DFT results

- F6IrMg (R-3): r2SCAN cell volume per atom 12.5 Å³ per atom
- Ag2Cl6CuNa2 (C2/m): r2SCAN cell volume per atom 22.3 Å³ per atom
- Ag2Al2CaMg (P-3m1): r2SCAN cell volume per atom 20.9 Å³ per atom
- C6H20CoN2O12 (P-1): r²SCAN+U+rVV10 cell volume per atom 8.0 Å³ per atom; vs expt.: volume 8.52 Å³/atom (298 K, diffraction)
- Cu2K2Te4V (C222): r²SCAN+rVV10 cell volume per atom 28.4 Å³ per atom
- AuGaNSr2 (P21/m): r2SCAN cell volume per atom 23.6 Å³ per atom
- MoPd12Zn3 (P4/mmm): r2SCAN cell volume per atom 14.6 Å³ per atom
- SrAuIn2 (Cmcm): r2SCAN cell volume per atom 25.5 Å³ per atom
- Cs2MnS4Ta (Fddd): r²SCAN+rVV10 cell volume per atom 30.7 Å³ per atom
- YIrZn11 (C2/m): r2SCAN cell volume per atom 15.2 Å³ per atom
- NS3Y3 (P21/c): r2SCAN cell volume per atom 22.3 Å³ per atom
- Cu4Pd (P42/m): r2SCAN cell volume per atom 12.2 Å³ per atom; vs expt.: volume 12.44 Å³/atom (diffraction)
- Al2PdRh (P4/mmm): r2SCAN cell volume per atom 13.7 Å³ per atom
- Mn2Co3Ga (Cmmm): r2SCAN cell volume per atom 11.8 Å³ per atom
- Pb2BiUO8 (Cmmm): r2SCAN cell volume per atom 15.5 Å³ per atom
- GaPtRh6 (C2/m): r2SCAN cell volume per atom 13.9 Å³ per atom